monoclinic ZnCo2Se4 (space group C2/m, no. 12)
functional: r2SCAN
calculated density: 6.55 g/cc
atomization energy per atom: 3.34 eV/atom
density of states at the Fermi level: 0.119 per eV per atom

triclinic Ag3Au5Se4 (space group P-1, no. 2)
functional: r²SCAN+rVV10
atomic volume: 23 Å^3/atom

cubic sodium uranate(V) (space group Im-3, no. 204)
functional: r2SCAN
calculated density: 7.15 g/cc
decomposition energy (negative if stable): 10 meV per atom
atomization energy per atom: 6.14 eV/atom
observed: NaUO3 (orthorhombic CaTiO3 type, Pnma): density = 7.2 g/cm³ (X-ray density, X-ray powder diffraction)

cubic TiMnPdAl (space group F-43m, no. 216)
functional: r2SCAN
maximum local moment m_max: 3.42 Bohr magnetons
saturation magnetisation μ_0M_s: 0.00 T
Fermi-level spin polarization magnitude: 0.0 %
energy of the lowest non-ferromagnetic order relative to the ferromagnetic state: -95.7 meV per magnetic atom

triclinic K8Ge3V13O40 (space group P1, no. 1)
functional: r²SCAN+U
remark: the magnetic order is undecided
maximum local moment m_max: 0.79 Bohr magnetons
saturation magnetisation μ_0M_s: 0.04 T
energy of the lowest non-ferromagnetic order relative to the ferromagnetic state: -1 meV per magnetic atom

tetragonal ordered KSn0.5Si0.5Te2 (space group I-42m, no. 121)
functional: HSE06
calculated bandgap energy: 1.0 eV

LiIrB (space group P63/mmc), no spin
functional: r2SCAN
G: 29 GPa
Young's modulus of elasticity: 80 GPa

HgPd3S4 (space group Pm-3n)
functional: r2SCAN
net magnetization: 0.0 μB per atom

cubic LiNi3C (space group Pm-3m, no. 221)
functional: PBE
calculated density: 6.12 g/cc
atomization energy per atom: 4.81 eV/atom
density of states at the Fermi level: 1.00 per eV per atom

tetragonal beryllium iodide (space group I-42d, no. 122)
functional: HSE06
calculated E_g (direct): 4.67 eV

orthorhombic TcOF2 (space group Cmc2_1, no. 36)
functional: r²SCAN+rVV10
formation energy from the elements: -2.1 eV/atom

KAu3(CN)4 (space group R-3m)
functional: PBEsol
calculated density: 5.05 g/cc

InSeCl (space group P-3m1)
functional: HSE06
calculated bandgap energy: 2.4 eV

hexagonal sodium peroxide (space group P-62m, no. 189)
functional: PBE
atomic volume: 13 Å^3/atom
observed: volume = 12.48 Å³/atom (diffraction)

cubic Ag3CuF6 (space group Fm-3m, no. 225)
functional: r2SCAN
calculated bandgap energy: 0.3 eV

cubic Na3PSe4 (space group I-43m)
functional: PBE
calculated E_g (direct): 1.14 eV